Computed values

- V2O5 (vanadium pentoxide), two-dimensional crystal, +1.5% in-plane biaxial strain: revPBE energy relative to the unstrained cell 2.719 meV/atom, mean in-plane stress, positive in tension 1.728 N/m
- Ba4ZrTiSn2O12 (I4/mmm), +2% biaxial strain in the (100) plane, other dimensions held: r2SCANh calculated band gap 3.15 eV
- SrZrO3 (strontium zirconate) (Cm): vdW-DF2 volume 16.1 Å³ per atom; vs measured: SrZrO3 (Pnma): volume 13.79 Å³/atom (diffraction)
- thortveitite-type lutetium pyrosilicate, +1.2% strain applied along the [100] axis: DFT-PBEsol lattice constant a 6.826 Å, lattice constant b 8.804 Å, lattice constant c 4.717 Å, density 6.203 g/cm³, mean distance to the nearest neighbour 1.740 Å, shortest distance from O to its first shell of neighbours 1.634 Å; vs measured: Lu2Si2O7 (C2/m): a = 6.762, b = 8.835, c = 4.711 Å (293 K, X-ray diffraction, on the paper's own axes); unstrained Lu2Si2O7 (thortveitite type, monoclinic, C2/m): density 6.23 g/cm³
- yttrium gallium aluminum nitride YGaAlN3 (Cm), ordered, space group Cm, 29% unlike pairs: WC (remark: doubtful: it includes the strain energy of another functional's geometry) formation energy -1.16 eV per atom
- magnesium zinc oxide Mg3ZnO4 (R-3m): DFT-PBE formation energy -2.37 eV per atom
- indium gallium aluminum nitride In2GaAlN4 (P3m1), biaxial ε∥ = +0.5%, (0001) plane: DFT-PBEsol lattice constant a 3.351 Å, lattice constant c 10.89 Å, density 5.993 g/cm³, mean distance to the nearest neighbour 1.996 Å, shortest distance from In to its first shell of neighbours 2.101 Å, longest distance from In to its first shell of neighbours 2.177 Å
- MoSe2 (molybdenum diselenide), two-dimensional crystal, uniaxial ε = +0.5% along the shortest lattice translation: DFT-PBE electron affinity 3.92 eV
- Ag4SnSe2S2 (P-42_1m): DFT-PBEsol formation energy -0.05 eV per atom
- Ga2Al3Sb4As (Imm2): MACE-MPA-0 (machine-learned potential) formation energy -0.21 eV per atom
- indium gallium aluminum phosphide In3Ga2AlP6 (P3m1): PET-MAD-S 1.6 (machine-learned potential) formation energy -0.44 eV per atom
- PbFCl-type SrFBr, +3.6% [001]/[110] shear strain: PBE+D3+SOC electron effective mass 0.52 electron masses
- intermetallic Ag11CuSn4 (Fmm2): r2SCAN+SOC density of states within about 0.4 eV of the Fermi level 0.244 states/eV per atom
- BN (boron nitride) (P6_3/mmc): optB88-vdW calculated smallest direct gap 3.417 eV; vs measured: BN (hexagonal (layered), P63/mmc): smallest direct gap 6.42 eV (film, 300 K, photocurrent excitation spectroscopy)
- intermetallic Fe3PtCo (P4mm): DFT-PBEsol (remark: doubtful) magnetic moment 2.04 μB per atom
- BiIn2SbTe6, two-dimensional crystal, uniaxial Δa/a0 = +2% at fixed transverse dimensions, with a the shortest lattice vector: DFT-PBE (remark: doubtful: the gap is so narrow that the bands may be crossed or inverted) calculated smallest direct gap 0.154 eV
- intermetallic Nb3W2Mo (P3m1), +1.6% strain along the [11-20] axis, no transverse cell relaxation: LAK density of states within about 0.2 eV of the Fermi level 0.732 states/eV per atom
- intermetallic ScTaNb2Mn2 (Imm2), biaxial ε∥ = -3%, (001) plane: SevenNet-0 (machine-learned potential) volume 16.4 Å³ per atom
- indium gallium selenide In3GaSe4 (I-42m): PW91 volume 27.7 Å³ per atom
- InAlN2 (Pmn21), on the lattice of GaAlN2: DFT-PBEsol (remark: without LO-TO splitting) highest zone-center phonon 899 cm⁻¹
- MgZnO2 (P-4m2), +0.75% biaxial strain in the (001) plane: DFT-PBE energy relative to the unstrained cell 0.372 meV/atom, mean in-plane stress, positive in tension 0.709 GPa
- PtP2 (platinum diphosphide) (P-3m1): r2SCAN+D3(BJ) density of states within about 0.4 eV of the Fermi level 0.349 states/eV per atom
- Pb2CGe (R3m): DFT-PBE density 7.920 g/cm³, mean distance to the nearest neighbour 2.451 Å, lattice constant a 4.122 Å, lattice constant c 21.33 Å, mean distance from the Pb site to its first shell of neighbours 2.431 Å
- titanium vanadium oxide TiVO4 (Cm), +1% strain applied along the [010] axis: DFT-PBE volume 11.9 Å³ per atom
- SnGeTe2 (Imma): DFT-PBE formation energy -0.16 eV per atom
- hafnium tantalum titanium silicide HfTaTi2Si4 (Pmm2), at 9 GPa: DFT-r2SCAN density of states within about 0.2 eV of the Fermi level 0.503 states/eV per atom
- tin silicide SnSi (P2_1): DFT-r2SCAN volume 24.2 Å³ per atom
- intermetallic NaPb3 (P4/mmm): MACE-MPA-0 (machine-learned potential) (remark: doubtful) Poisson's ratio (Hill average) 0.338, longitudinal speed of sound in a polycrystal 2.351 km/s, transverse speed of sound in a polycrystal 1.163 km/s, elastic Debye temperature 125.3 K
- In3Sn2 (Fmmm), +0.8% biaxial strain in the (001) plane: DFT-PBEsol calculated band gap 0.00 eV
- LiCa3MgB3N6 (R-3m), +3.6% biaxial strain parallel to (0001), zero out-of-plane strain: r2SCAN+D3(BJ)-ATM calculated smallest direct gap 2.931 eV
- SnPbS2 (Imma): DFT-r2SCAN (remark: doubtful: it includes the strain energy of another functional's geometry) energy relative to the P4/mmm order -0.034 meV/atom
- hexagonal close-packed lutetium: DFT-PBEsol lattice constant a 3.448 Å, lattice constant c 5.346 Å, density 10.56 g/cm³, mean distance to the nearest neighbour 3.333 Å; vs measured: a = 3.503 Å, density 9.849 g/cm³ (hexagonal, 293 K)